When PtAu (Pm-3m) is calculated with revPBE (remark: doubtful: it includes the strain energy of another functional's geometry), the total energy with respect to the CuPt structure type is 90.33 meV per atom.
We ran WC on Na2TaNbO6 (R-3) (remark: doubtful) and found that its conduction-band effective mass is 0.45 m_e.
When BaCaTi2O6 (P4mm) ((001) in-plane biaxial strain of +2%) is calculated with MACE-MPA-0 (machine-learned potential), the energy difference ΔE with respect to the unstrained lattice is 7.073 meV per atom and the average in-plane stress (tensile positive) is 4.583 GPa.
When Hg6Sb3As (R-3m) is calculated with DFT-LDA (remark: doubtful), the density of electronic states g(E) within roughly 0.2 eV on either side of the Fermi level is 0.504 states/eV per atom.
When HfV3O8 (P2/m) is calculated with CHGNet 0.3.0 (machine-learned potential), the Hill shear modulus is 63.65 GPa, the E_VRH is 172.3 GPa, the Poisson's ratio (Voigt–Reuss–Hill average) is 0.354, the longitudinal sound velocity vl (polycrystalline) is 6.949 km s⁻¹, the aggregate shear-wave velocity VS is 3.306 km s⁻¹ and the Debye temperature from elastic constants is 499.1 K.
When RuAl2Co (Fm-3m) (5 GPa) is calculated with r2SCAN meta-GGA, the density of electronic states g(E) within roughly 0.2 eV on either side of the Fermi level is 0.357 states/eV per atom and the average vF is 6.358 10⁵ m/s.
When Pb2TiHfO6 (P4/mmm) (2 GPa) is calculated with DFT (PBE) (remark: doubtful), the conduction-band effective mass is 0.74 m_e.
When zinc-blende HfC (F-43m) (+3% uniaxial strain along [001], other dimensions held) is calculated with PET-OMat-S+D3(BJ) (machine-learned potential), the energy difference ΔE with respect to the unstrained lattice is 8.497 meV per atom and the stress along the uniaxial loading direction (positive for tension) is 5.824 GPa.
When Mn2Ga2O5 (Ima2) is calculated with PBE+U, the volume per atom is 11.4 A^3/atom.
When PdPtSbBi (P3m1) ([11-20]–[0001] shear strain: +1.8%) is calculated with MACE-MPA-0 (machine-learned potential), the energy difference ΔE with respect to the unstrained lattice is 0.566 meV per atom and the shear stress τ is 0.451 GPa.
We ran DFT (PBEsol) on Mn2SSe (R-3m) (+4.5% biaxial strain in (0001), no Poisson relaxation) and found that its min. optical phonon freq. at Γ (imag. as negative) is 73.58 cm-1.
We ran DFT (PBE) on ScGaN2 (C2/m) (remark: doubtful: it includes the strain energy of another functional's geometry) and found that its ΔEf is -0.94 eV atom⁻¹.
We ran r2SCAN meta-GGA on Sn2GeC (P-4m2) ((001) in-plane biaxial strain of +1%) and found that its energy difference ΔE with respect to the unstrained lattice is 1.723 meV per atom and its average in-plane stress (tensile positive) is 1.350 GPa.
We ran DFT (PBE) on alpha-sodium disulfide ((0001) in-plane biaxial strain of +0.8%) and found that its hole effective mass (harmonic mean over directions) is 1.074 m_e, its energy difference ΔE with respect to the unstrained lattice is 0.296 meV per atom and its average in-plane stress (tensile positive) is 0.518 GPa.
When Sr3CdFe2O6 (C2/m) ((100) in-plane biaxial strain of +0.8%) is calculated with PET-OMat-S (machine-learned potential), the volume per atom is 15.0 A^3/atom.
When Ti3Cu2Al2 (I4mm) ((001) in-plane biaxial strain of -4.5%) is calculated with EAM (force field) (remark: doubtful: it relaxed to a cell whose proportions differ from the given one's by over 8%), the volume per atom is 15.5 A^3/atom.
We ran PW91 on NbW2Mo (Pmmm) (-1.5% biaxial strain in (001), no Poisson relaxation) and found that its calculated bandgap energy is 0.00 eV.
We ran rSCAN on Ba2SnTiO6 (Amm2) (remark: doubtful) and found that its hole effective mass (harmonic mean over directions) is 1.110 m_e.
When Ni2Si (Fm-3m) is calculated with MACE-MPA-0 (machine-learned potential), the ΔEf is -0.40 eV atom⁻¹. In the lab, Ni2Si (anti-PbCl2 type, low-temperature form, Pnma) shows a formation enthalpy of -132 kJ/mol (298 K).
When IrCo3GeSi3 (R3) (at 7.5 GPa) is calculated with DFT (PBEsol), the volume change is -2.917 %.
When Rb2Mn8O17 (C2/m) is calculated with r2SCAN meta-GGA, the calculated k-mesh bandgap (can be wider than the actual bandgap, values under 0.1 eV given as 0) is 0.00 eV.
When gallium antimonide (GaSb) (P4/mmm) is calculated with DFT (PBEsol), the density of electronic states g(E) within roughly 0.2 eV on either side of the Fermi level is 0.415 states/eV per atom.
When hexagonal close-packed magnesium (1.5 GPa) is calculated with revTPSS, the volume per atom is 21.8 A^3/atom. As measured, Mg (P63/mmc) at ambient pressure has a volume of 23.24 Å³/atom (diffraction).
When half-Heusler ScPtSb (F-43m) is calculated with MACE-MPA-0 (machine-learned potential) (remark: without LO-TO splitting), the highest Γ-point phonon frequency is 198 cm-1.
When Cs2AuInBr6 (Fm-3m) (at 1 GPa) is calculated with PET-OMat-S (machine-learned potential), the volume per atom is 33.8 A^3/atom.
When beta-lithium nitride is calculated with PET-OMat-S+D3(BJ) (machine-learned potential), the volume per atom is 7.9 A^3/atom. Measurements on Li3N (P6/mmm) find a volume of 11.36 Å³/atom (diffraction).
When LaAl2Ge2 (P-3m1) is calculated with DFT (PBEsol), the c-axis resistivity–mean free path product is 58.59 10⁻¹⁶ Ω m².
When lanthanum vanadite (LaVO3) (Pnma) ((001) in-plane biaxial strain of +0.5%) is calculated with SevenNet-0 (machine-learned potential), the energy difference ΔE with respect to the unstrained lattice is 0.275 meV per atom and the average in-plane stress (tensile positive) is 0.725 GPa.
We ran SevenNet-0 (machine-learned potential) on NiFe (I4_1/amd) and found that its volume per atom is 11.3 A^3/atom. As measured, NiFe (P4/mmm) has a volume of 11.49 Å³/atom (diffraction).
We ran r2SCAN meta-GGA on Mg5Zn2O7 (C2/m) (+4.5% strain applied along the [010] axis) and found that its conduction-band effective mass is 0.33 m_e.
When WMn (Cmmm) is calculated with DFT (PBEsol), the Fermi-level density of states is 0.838 states/eV per atom, the average vF is 4.484 10⁵ m/s, the spin polarization near the Fermi level is 38.82 % and the max. atomic spin moment ms is 1.566 μ_B.
When HfWFe2 (P4/mmm) is calculated with DFT (PBEsol), the volume per atom is 14.0 A^3/atom.